Li₂MnSiTe₄ in I-42m | DFT-HSE06 | calculated band gap: 1.59 eV
iridium boride (Ir₃B₂) in Imma, -0.5% uniaxial strain along [001] | DFT-PBEsol | calculated band gap: 0.00 eV
WMoSe4 in P-6m2, P-6m2 order with 50% unlike pairs | r2SCAN+D3(BJ) | calculated band gap: 1.03 eV [experiment: Mo0.5W0.5Se2 (monolayer, P63/mmc): optical gap 1.57 eV (monolayer, 300 K, photoluminescence)]
ZrTa₃ intermetallic in Fm-3m | BEEF-vdW | calculated band gap: 0.00 eV
CsUZrTe5 in Pmma | HISS | calculated band gap: 0.00 eV
Tl4SSe in C2/m, -2.4% biaxial strain in the (010) plane | DFT-HSE06 | calculated band gap: 0.00 eV
Nb₂CSb MAX phase | DFT-r2SCAN | calculated band gap: 0.00 eV
molybdenum selenide (MoSe₂) in Pa-3 | BLYP | calculated band gap: 0.00 eV [experiment: MoSe2 (2H, P63/mmc): band gap 1.1 eV (indirect)]